Computed values

1. Sc₇V₉O₂₄ (scandium vanadium oxide) [No. 1]: r2SCAN+U volume per atom 11.1 Å3/atom
2. K₂Cu(C₂O₄)₂·4H₂O [No. 14]: r2SCAN+rVV10 volume per atom 10.4 Å3/atom
3. full-Heusler Co₂MnSi: r2SCAN volume per atom 10.9 Å3/atom; vs lab value: volume = 11.09 Å³/atom (diffraction)
4. Sr₂Ni₈P (strontium nickel phosphide) [No. 38]: r2SCAN volume per atom 14.6 Å3/atom
5. Ca₃VN₃ (calcium vanadium nitride) [No. 63]: r2SCAN volume per atom 15.8 Å3/atom; vs lab value: volume = 16.02 Å³/atom (diffraction)
6. cubic LaGaO₃: r2SCAN volume per atom 11.7 Å3/atom; vs lab value: LaGaO3 (Pnma): volume = 11.78 Å³/atom (diffraction)
7. AgSn₃Te₄ (silver tin telluride) [No. 221]: r2SCAN+rVV10 volume per atom 29.5 Å3/atom
8. Gd₃TlC (gadolinium thallium carbide) [No. 221]: r2SCAN volume per atom 24.6 Å3/atom
9. layered Li₂MnO₃ [No. 12]: r2SCAN+U volume per atom 8.2 Å3/atom; vs lab value: volume = 8.32 Å³/atom (diffraction)
10. NaTa3N5 [Cmcm]: r2SCAN volume per atom 11.8 Å3/atom; vs lab value: volume = 11.69 Å³/atom (diffraction)
11. Hg₂Ge₂As₃P [No. 5]: HSE06 volume per atom 24.6 Å3/atom
12. L12 Ti₃Al: r2SCAN volume per atom 16.6 Å3/atom; vs lab value: Ti3Al (P63/mmc): volume = 16.72 Å³/atom (300 K, diffraction)
13. intermetallic Sc₃Co₈Sn [No. 160]: r2SCAN volume per atom 13.8 Å3/atom
14. Ca2MnTaO6 [P21/m]: r2SCAN+U volume per atom 11.8 Å3/atom
15. PbTi(BO₃)₂ [No. 148]: r2SCAN+rVV10 volume per atom 11.3 Å3/atom
16. ordered MgTe₀.₈S₀.₂ [No. 71]: r2SCAN volume per atom 24.6 Å3/atom